Simulation summary

Q: What does HISS give for MnGeF6 (P-1)?
A: The cell volume per atom is 13.9 Å³/atom.

Task: estimate the HSE06 hybrid DFT result for MnFeCoSn (Pmmm) (remark: doubtful: it relaxed to a cell whose proportions differ from the given one's by over 8%).
Answer: formation enthalpy -0.14 eV per atom

Q: What does PET-OMat-S (machine-learned potential) give for wurtzite beryllium selenide?
A: The cell volume per atom is 17.4 Å³/atom.

Q: What does OFR2 give for BaPdPbSi2 (I4mm)?
A: The cell volume per atom is 22.8 Å³/atom.

Q: What does vdW-DF3-opt1 give for Zr2S3Se (Pm)?
A: The formation enthalpy is -1.64 eV per atom.

Task: estimate the r2SCAN+D4+SOC result for Ag2O3 (disilver trioxide) (Fdd2).
Answer: cell volume per atom 12.3 Å³/atom
In experiments on it, the volume is 12.36 Å³/atom (diffraction).

Q: What does optB88-vdW give for Hf4CuC2S (P-6m2)?
A: The cell volume per atom is 15.2 Å³/atom.

Task: estimate the r2SCAN meta-GGA result for FrBiBr6 (R-3).
Answer: mean nearest-neighbour distance 2.838 angstrom, lattice parameter along the a axis 10.45 angstrom, length of lattice vector c 9.516 angstrom and average first-shell bond length around the Br site 2.693 angstrom